First-principles data

According to RPBE, SrCaIrO4 in I4mm has a D(E) averaged from about 0.2 eV below to about 0.2 eV above E_F of 0.503 states/eV per atom, a spin polarization P close to the Fermi level of -13.32 % and a largest on-site spin moment of 0.207 μ_B.

According to LDA, FeNi3 in Pmmm has a D(E) averaged from about 0.2 eV below to about 0.2 eV above E_F of 1.063 states/eV per atom, a mean Fermi speed of 2.648 10⁵ m/s, a spin polarization P close to the Fermi level of -61.10 % and a largest on-site spin moment of 2.523 μ_B. Experimentally, FeNi3 (Cu3Au type, Pm-3m) has an ordered moment of 2.99 μB (for Fe, ordered state).

At the GGA-PBE level, SrRuO3 in I4/mcm (-0.8% biaxial strain in the (001) plane) shows a D(E) averaged from about 0.2 eV below to about 0.2 eV above E_F of 0.443 states/eV per atom, a spin polarization P close to the Fermi level of -30.84 %, a largest on-site spin moment of 1.280 μ_B, a strain energy of 1.715 meV/atom and an average of the two in-plane principal stresses (tension taken as positive) of -2.402 GPa. Measurements on unstrained SrRuO3 (Pnma) find an ordered moment of 1.4 μB (for Ru, neutron powder diffraction).

At the GGA-PBEsol level, SrLuAl4Ge4 in P2/m shows a D(E) averaged from about 0.2 eV below to about 0.2 eV above E_F of 0.210 states/eV per atom.

According to GGA-PBE, In4Sn in C2/m has a D(E) averaged from about 0.2 eV below to about 0.2 eV above E_F of 0.456 states/eV per atom.

According to PBE+D3(BJ), PtSSe in C2/m (+4.5% biaxial strain in the (010) plane, other dimensions held) (remark: doubtful) has a D(E) averaged from about 0.2 eV below to about 0.2 eV above E_F of 0.114 states/eV per atom.

At the LDA level, AlB2-type tantalum diboride in P6/mmm (+1.5% biaxial strain in the (0001) plane, other dimensions held) shows a D(E) averaged from about 0.2 eV below to about 0.2 eV above E_F of 0.315 states/eV per atom, a mean Fermi speed of 8.994 10⁵ m/s, a strain energy of 9.603 meV/atom and an average of the two in-plane principal stresses (tension taken as positive) of 11.21 GPa.

According to GGA-PBEsol, fluorite-type NbH2 in Fm-3m has a D(E) averaged from about 0.2 eV below to about 0.2 eV above E_F of 0.323 states/eV per atom and a mean Fermi speed of 5.498 10⁵ m/s.

At the PBE+D3(BJ) level, WTaS3Se in P3m1 shows a D(E) averaged from about 0.2 eV below to about 0.2 eV above E_F of 0.408 states/eV per atom.

At the PBE+D3(BJ) level, AuGaSeTe in R3m shows a D(E) averaged from about 0.2 eV below to about 0.2 eV above E_F of 0.620 states/eV per atom and a mean Fermi speed of 4.765 10⁵ m/s.

According to TPSS, tantalum nitride in P-62m has a D(E) averaged from about 0.2 eV below to about 0.2 eV above E_F of 0.093 states/eV per atom.

At the GGA-PBEsol level, CuNi3Zn4 in I4/mmm (+1.6% biaxial strain in the (001) plane) shows a D(E) averaged from about 0.2 eV below to about 0.2 eV above E_F of 0.432 states/eV per atom, a strain energy of 2.077 meV/atom and an average of the two in-plane principal stresses (tension taken as positive) of 1.466 GPa.

At the r²SCAN level, TiPdCo2Si4 in Pm (at 8 GPa) shows a D(E) averaged from about 0.2 eV below to about 0.2 eV above E_F of 0.504 states/eV per atom.

At the AM05 level, PbGe2C in R3m (on the lattice of SnGe2C) shows a D(E) averaged from about 0.2 eV below to about 0.2 eV above E_F of 0.084 states/eV per atom.

According to GGA-PBEsol, La2FeAlO6 in P4/mmm has a D(E) averaged from about 0.2 eV below to about 0.2 eV above E_F of 0.252 states/eV per atom and a spin polarization P close to the Fermi level of -57.75 %.

According to GGA-PBE, BiFeS3 in R3m (at 8 GPa) has a D(E) averaged from about 0.2 eV below to about 0.2 eV above E_F of 0.659 states/eV per atom, a spin polarization P close to the Fermi level of -21.14 % and a largest on-site spin moment of 1.231 μ_B.

At the GGA-PBEsol level, WTaSe2Te2 in P-6m2 shows a D(E) averaged from about 0.2 eV below to about 0.2 eV above E_F of 0.524 states/eV per atom.

At the r²SCAN level, HfNb4N5 in I4/mmm (+1.5% uniaxial strain along [001]) shows a D(E) averaged from about 0.2 eV below to about 0.2 eV above E_F of 0.343 states/eV per atom.

At the r²SCAN level, 1T-lithium vanadium disulfide (remark: not the ground state) shows a D(E) averaged from about 0.2 eV below to about 0.2 eV above E_F of 0.326 states/eV per atom, a mean Fermi speed of 1.131 10⁵ m/s, a spin polarization P close to the Fermi level of 100 % and a largest on-site spin moment of 1.741 μ_B.

At the LDA (VWN) level, Ti4CN3 in Cmmm shows a D(E) averaged from about 0.2 eV below to about 0.2 eV above E_F of 0.371 states/eV per atom.

At the GGA-PBEsol level, Zr5C2N3 in R-3m (-1.2% biaxial strain in the (0001) plane) shows a D(E) averaged from about 0.2 eV below to about 0.2 eV above E_F of 0.251 states/eV per atom, a strain energy of 5.924 meV/atom and an average of the two in-plane principal stresses (tension taken as positive) of -6.466 GPa.

At the LDA+SOC level, a nanosheet of TaWTe4 (+2% biaxial strain in its plane) shows a D(E) averaged from about 0.2 eV below to about 0.2 eV above E_F of 0.640 states/eV per atom.

At the PW91 level, V3RuCo2Si3 in Imm2 (+2.4% biaxial strain in the (001) plane) shows a D(E) averaged from about 0.2 eV below to about 0.2 eV above E_F of 0.555 states/eV per atom.

According to revPBE, KGeAsF2 in P-6m2 (at 1.5 GPa) has a D(E) averaged from about 0.2 eV below to about 0.2 eV above E_F of 0.537 states/eV per atom.